Simulation summary

When monoclinic CMn2 (C2/m) (AFM ↑↓↑↓) is calculated with AM05 (remark: doubtful: it includes the strain energy of another functional's geometry), the energy relative to the parallel start is 47.13 meV per Mn atom. We ran AM05 on cubic Cu (Im-3m) and found that its volume is 11 Å³ per atom. When Cu (Fm-3m) is measured, the volume is 11.83 Å³/atom (diffraction). We ran r²SCAN on tetragonal HfTiRu3 (P4mm) and found that its calculated band gap is 0.0 eV. We ran HSE on rhombohedral BAl6As6Sb (R3m) (at the lattice parameters of BAl6P6Sb) and found that its calculated band gap is 0.0 eV.